Al3As2Sb [Imm2] was studied in PET-MAD-S 1.6 (machine-learned potential), where its E_f equals -0.47 eV/atom. TiCu3 [Pm-3m] was studied in HSE12s (remark: doubtful), where its mean atomic volume equals 14.0 Å³/atom. HfCrC [P3m1] was studied in GGA-PBEsol, where its E_f equals -0.29 eV/atom. Within HSE, Hf5TiS6 [P-62m] (-1% biaxial strain in the (0001) plane) is found to have a mean atomic volume of 16.4 Å³/atom. Within LDA, Mg2ScZn6 [P6/mmm] (on the lattice of Mg2TiZn6) is found to have a density of states N(E) averaged over approximately EF ± 0.2 eV of 0.447 states/eV per atom. Within r²SCAN, ScPt2Ag [P4/mmm] (on the lattice of ScPt2Zn) is found to have an average nearest-neighbor distance ⟨dNN⟩ of 2.750 angstrom and a mean distance between the silver site and the 10 closest atoms of 2.790 angstrom. Li3MoO3F3 [R3] (+2% biaxial strain in the (0001) plane, other dimensions held) was studied in r²SCAN, where its lowest Γ-point phonon frequency excluding acoustic modes (imaginary reported as negative) equals 151.2 cm-1, its mean high-frequency relative permittivity equals 2.788, its n∞ (orientational average) equals 1.670 and its birefringence (ne − no) equals -0.130. ordered Hf0.5Zr0.5O2 [I-4m2] (+1.5% biaxial strain in the (001) plane) was studied in r²SCAN, where its strain perpendicular to the (001) plane equals -1.778 %. Within r2SCAN+SOC, FeB [Cmcm] (-1.2% biaxial strain in the (001) plane) is found to have a magnetic moment per atom of 0.93 μB per atom. In the lab, unstrained FeB (Pnma) shows a saturation moment per atom of 0.56 μB (extrapolated to 0 K). AuAg5 [P4/mmm] was studied in mBEEF, where its density of states N(E) averaged over approximately EF ± 0.2 eV equals 0.269 states/eV per atom. Within MACE-MPA-0 (machine-learned potential), Sc2ZnGeN4 [I-4] is found to have a lowest Γ-point phonon frequency excluding acoustic modes (imaginary reported as negative) of 155.9 cm-1. Nb2O5 [C2/m] (+1% uniaxial strain along [001]) was studied in PET-MAD-S 1.6 (machine-learned potential), where its mean atomic volume equals 17.5 Å³/atom. Experimentally, unstrained Nb2O5 (C2/m) has a volume of 14.64 Å³/atom (diffraction). Cs4HFBr2 [P2/m] was studied in DD-RSH-CAM, where its computed Eg equals 6.14 eV. Within r²SCAN, HgO [P63mc] is found to have a lowest Γ-point phonon frequency excluding acoustic modes (imaginary reported as negative) of 40.59 cm-1. Within HSE, Y3Au3Ag3Al2Ga [Imm2] is found to have a density of states N(E) averaged over approximately EF ± 0.4 eV of 0.311 states/eV per atom and a mixing enthalpy with respect to F-43m YAuAgAl and F-43m YAuAgGa of -4.680 meV atom⁻¹. Within GGA-PBEsol, ordered Hg0.2Zn0.8Te [R3m] is found to have a mean atomic volume of 29.2 Å³/atom. Within HSE, EuTi2Ir2 [I4/mmm] is found to have a computed Eg of 0.00 eV. Within HSE, Ti4SiO [P2/m] is found to have a computed Eg of 0.00 eV. L12 TiPt3 [Pm-3m] was studied in r2SCAN-L (remark: doubtful), where its density of states N(E) averaged over approximately EF ± 0.2 eV equals 0.451 states/eV per atom. Nb6AlBi [Pm-3] (on the lattice of Nb6InBi) was studied in HSE (remark: without LO-TO splitting), where its highest Γ-point phonon frequency equals 251 cm-1. Mg2BeZnSe4 [I-42m] was studied in HSE, where its mean atomic volume equals 23.0 Å³/atom. HfIrPdIn [F-43m] was studied in GGA-PBEsol, where its bulk elastic modulus equals 190 GPa. Within PET-OMat-S (machine-learned potential), ordered K0.5Na0.5AgC2N2 [P2/m] is found to have a mean atomic volume of 22.4 Å³/atom. Within HISS, CoFe8 [I4/mmm] is found to have a mean atomic volume of 10.1 Å³/atom. Sc4GeSe2S [P2/m] was studied in HSE, where its E_f equals -1.68 eV/atom. Within HSE, MgZn3Se2Te2 [P3m1] (at 8 GPa) is found to have a lowest Γ-point phonon frequency excluding acoustic modes (imaginary reported as negative) of 12.99 cm-1. wurtzite ZnTe was studied in bond-order (force field), where its lowest Γ-point phonon frequency excluding acoustic modes (imaginary reported as negative) equals 58.82 cm-1. Within HSE, ordered Cs0.5Rb0.5Li2As0.5P0.5 [Pmm2] is found to have a mean atomic volume of 25.1 Å³/atom. YGe2 [I4/mmm] was studied in OFR2, where its computed Eg equals 0.00 eV. As measured, YGe2 (phase not stated) has a band gap of 0 eV (a metal, no gap). ordered Ta0.5Nb0.5W4Mo [Cm] was studied in PET-OMAD-S (machine-learned potential), where its E_f equals -0.05 eV/atom. Rb2K2BeP2 [R-3m] was studied in GGA-PBEsol, where its E_f equals -0.35 eV/atom. chalcopyrite ZnSiP2 (+1.6% uniaxial strain along [100], other dimensions held) was studied in r²SCAN, where its average nearest-neighbor distance ⟨dNN⟩ equals 2.291 angstrom, its shortest Zn–neighbor distance in the first coordination shell equals 2.376 angstrom and its maximum first-shell bond length around zinc equals 2.378 angstrom.